First-principles data

Zn₃SSe₂ in I4̄m2, No. 119 | PBE0@PBE | calculated band gap: 3.3 eV
anatase TiO2 in I41/amd | GGA-PBE | mean electron mass: 0.60 m_e; vs measured: electron mass 1 m_e (anatase, smallest effective mass, slightly oxygen-deficient)
Al₆P₃As₂Sb in Cm, No. 8 | MACE-MPA-0+D3(BJ) (machine-learned potential) | elastic Debye temperature: 407.1 K
Ba₃HfSn₂O₉ in P4/mmm, No. 123, -3% equibiaxial strain in (001), other strain components zero | GGA-PBE | calculated band gap: 1.8 eV
ordered PtSn₀.₅Si₀.₅ in Pmc2₁, No. 26 | PET-MAD-S 1.6 (machine-learned potential) | shear modulus (Hill average): 24.73 GPa | Young's modulus (Hill average): 67.66 GPa
AgCu₂Al in R3m, No. 160 | GGA-PBEsol | resistivity times mean free path, ρλ (in the basal plane): 9.923 10⁻¹⁶ Ω m² | resistivity times mean free path, ρλ (along c): 10.45 10⁻¹⁶ Ω m²
MnBi in P6₃/mmc, No. 194, biaxially strained by -1.2% in the (0001) plane | GGA-PBEsol | density of states within about 0.2 eV of the Fermi level: 0.506 states/eV per atom | mean Fermi velocity: 5.427 10⁵ m/s | spin polarisation near the Fermi level: 1.23 % | largest spin moment on one atom: 3.248 μB | mean in-plane stress, positive in tension: -1.506 GPa; vs measured: MnBi (P63/mmc): ordered moment 3.9 μB (for Mn, at 5 K, by neutron diffraction, on a single crystal)
θ-CuGa₂, biaxially strained by +4.5% in the (001) plane | GGA-PBEsol | volume: 16 Å³/atom; vs measured: unstrained CuGa2 (P4/mmm): volume 15.59 Å³/atom (diffraction)